Computed values

With HSE06@PBE, we obtain for AlPN2 (space group C2/m) a theoretical band-gap energy of 2.24 eV. With PBE0@PBE, we obtain for wurtzite boron monoarsenide a theoretical band-gap energy of 2.40 eV. In the lab, BAs (cubic (zinc blende), F-43m) shows a band gap of 1.82 eV (single crystal, 300 K, UV-visible absorption).